Calculations on monoclinic WSnS2Te2 (space group C2) with DFT (PBEsol) yield a computed lowest direct band-gap energy E_dir of 1.096 eV.
With hybrid DFT (HSE06), we obtain for YAP (yttrium monoaluminate) (uniaxially strained by +2.4% along [100]) a computed lowest direct band-gap energy E_dir of 7.383 eV.
With DFT (PBEsol), we obtain for tetragonal Ag2RbPS4 (space group I-42m) (in the unit cell of Na2RbPS4) a computed lowest direct band-gap energy E_dir of 1.650 eV.
When ZnSnAs2 (I-42d) is measured, the band gap is 0.67 eV. With HSEsol, we obtain for tetragonal zinc tin diarsenide (ZnSnAs2) (space group P-4m2) a computed lowest direct band-gap energy E_dir of 0.407 eV.
Calculations on triclinic SnGe7Si4 (space group P1) (ε_biax = -1.6% in the (001) plane) with WC yield a computed lowest direct band-gap energy E_dir of 0.517 eV.
With MS1, we obtain for tetragonal Ga2Se2Te (space group I41md) a computed lowest direct band-gap energy E_dir of 2.099 eV.
Calculations on orthorhombic LuCN2F (space group Cmcm) (in the unit cell of LaCN2F) with hybrid DFT (HSE06) yield a computed lowest direct band-gap energy E_dir of 4.629 eV.
Calculations on B2S2O9 (space group C2) with r²SCAN+D3(BJ) yield a computed lowest direct band-gap energy E_dir of 8.006 eV.
With r²SCAN50, we obtain for orthorhombic Cs2CdS2 (space group Ibam) (biaxially strained by +1.6% in the (010) plane, cell otherwise fixed) a computed lowest direct band-gap energy E_dir of 5.574 eV.
With hybrid DFT (HSE06), we obtain for orthorhombic W2MoSi6 (space group C222) a computed lowest direct band-gap energy E_dir of 1.015 eV.
Experimentally, AlN (F-43m) has a smallest direct gap of 5.93 eV (film, spectroscopic ellipsometry). Calculations on tetragonal aluminium nitride (AlN) (space group P42/mnm) (uniaxially strained by -1.5% along [110]) with DD-RSH-CAM yield a computed lowest direct band-gap energy E_dir of 6.088 eV.
In the lab, unstrained CdAl2S4 (tetragonal, I-4) shows a band gap of 4.2 eV (approximate). Calculations on tetragonal cadmium aluminum sulfide (CdAl2S4) (space group I-4) (in the unit cell of CdAl2Se4) with hybrid DFT (HSE06) yield a computed lowest direct band-gap energy E_dir of 3.465 eV.